Computed values

formula & space group & case & functional & mean atomic volume [Å^3/atom] & lab value \\
\hline
VMo$_{2}$Cr & Cmme & - & DFT-r2SCAN & 14.4 & - \\
Ge$_{2}$N & P$\bar{3}$ & - & DFT-r2SCAN & 17.0 & - \\
discandium trisulfide & Fddd & - & DFT-r2SCAN & 21.4 & - \\
HfMn2Be3 & P6/mmm & no spin & DFT-r2SCAN & 11.3 & - \\
MoCu$_{3}$ & P4/mmm & - & DFT-r2SCAN & 12.5 & - \\
GeSiS & P222$_{1}$ & - & r2SCAN+rVV10 & 22.2 & - \\
Zn$_{2}$MoSiN$_{4}$ & Pca2$_{1}$ & - & DFT-r2SCAN & 10.9 & - \\
VF3 & R-3c & - & r2SCAN+U & 12.5 & volume = 12.95 Å³/atom (diffraction) \\
AuGaHfO$_{3}$ & P2$_{1}$/c & - & DFT-r2SCAN & 13.3 & - \\
NaReSiO6 & P-1 & - & DFT-r2SCAN & 15.0 & - \\
V-phase Ti$_{4}$Ni$_{4}$Si$_{7}$ & - & - & DFT-r2SCAN & 12.8 & - \\
Ba$_{3}$SbI$_{3}$ & Pm$\bar{3}$m & - & HSEsol & 47.6 & - \\